Within LDA (VWN), Sc3C in R-3m is found to have a computed band gap of 0.0 eV.

Within mBJ, F2MgP2Sr2Zn in P-4m2 (1:1 superlattice) is found to have an electron effective mass of 0.47 m_e.

Within TPSS, KBaSb in P63/mmc is found to have a hole mass (harmonic mean over directions) of 0.179 m_e.

BaSrSn2N4 in I-4 (1 + 1 superlattice) was studied in PET-OMat-S (machine-learned potential), where its formation energy equals -0.3 eV/atom.

Within optB88-vdW, AsSSc2 in R-3m (remark: doubtful: it includes the strain energy of another functional's geometry) is found to have a formation energy of -1.8 eV/atom.

γ-MoC in P-6m2 was studied in r²SCAN, where its formation energy equals -0.2 eV/atom. In experiments on it, the formation enthalpy is -8.4 kJ/mol (simple hexagonal, 298 K).

Within DD-RSH-CAM, Ag2AlGaS4 in P3m1 (1:1 superlattice) is found to have a computed band gap of 2.3 eV.

MnRhCoGa in F-43m was studied in LDA, where its density of states within about 0.4 eV of the Fermi level equals 0.607 states/eV per atom, its spin polarisation near the Fermi level equals 70.81 %, its shear modulus (Hill average) equals 94.52 GPa, its Young's modulus (Hill average) equals 250.2 GPa, its elastic constant C11 equals 310.8 GPa and its elastic constant C12 equals 199.3 GPa.

Within r²SCAN, RuTa2V in P4/mmm is found to have a formation energy of -0.4 eV/atom.

MoNi3 in Pm-3m was studied in PBEsol, where its volume equals 12 Å³/atom. Experimentally, MoNi3 (Pmmn) has a volume of 11.90 Å³/atom (diffraction).

AgCoCu4 in Amm2 (1:1 superlattice) was studied in MACE-MPA-0 (machine-learned potential), where its bulk modulus equals 125 GPa.

Within MACE-MPA-0 (machine-learned potential), AsIn2P in P4/mmm (1:1 superlattice) is found to have a shear modulus (Hill average) of 32.14 GPa, a Young's modulus (Hill average) of 83.86 GPa, a Poisson's ratio (Hill average) of 0.304, a longitudinal speed of sound in a polycrystal of 4.270 km/s, a transverse speed of sound in a polycrystal of 2.264 km/s and an elastic Debye temperature of 268.0 K.